Calculated properties

We ran DFT-HSE06 on LuAuTe2 [P3m1] and found that its calculated smallest valence-to-conduction band separation at the same k-point is 1.40 eV.
When the strontium lanthanum scandium oxide SrLa₂Sc₂O₇ [#139] is calculated with DFT-r2SCAN, the mass density is 5.52 g/cm3, the E_compound − E_competing phases is 41 meV per atom and the cohesion energy is 6.78 eV per atom.
When B₃Na₂Si [#166] is calculated with DFT-r2SCAN, the total magnetic moment per atom is 0.00 μ_B/atom.
We ran r2SCAN+U on the barium calcium manganese oxide Ba₃CaMn₃O₉ [#187] and found that its total magnetic moment per atom is 0.00 μ_B/atom.
We ran DFT-PBE on LiCoSn intermetallic [#216] and found that its average volume per atom is 17.4 Å3/atom.
When the potassium thallium oxide KTlO₂ [#166] is calculated with r2SCAN+rVV10, the G is 36 GPa and the modulus of elasticity in tension is 95 GPa.
We ran r2SCAN+rVV10 on the lanthanum gold antimonide La₃Au₃Sb₄ [#220] and found that its total magnetic moment per atom is 0.00 μ_B/atom.
As measured, Ag2HgS2 (P21/c) has a volume of 20.34 Å³/atom (diffraction). When imiterite (Ag2HgS2) [P21/c] is calculated with DFT-PBE, the average volume per atom is 21.3 Å3/atom.
We ran rev-vdW-DF2 on the potassium thallium gold oxide KTl₂AuO₂ [#58] and found that its mass density is 8.05 g/cm3 and its E_compound − E_competing phases is 68 meV per atom.
We ran DFT-r2SCAN on the praseodymium nickel cobalt oxide Pr₂NiCoO₆ [#148] and found that its incompressibility is 189 GPa.
When HfTi2O [Cmmm] is calculated with DFT-r2SCAN, the calculated Eg is 0.00 eV.
We ran DFT-r2SCAN on the lithium titanium iodide Li₆TiI₈ [#225] and found that its formation energy is -1.28 eV per atom.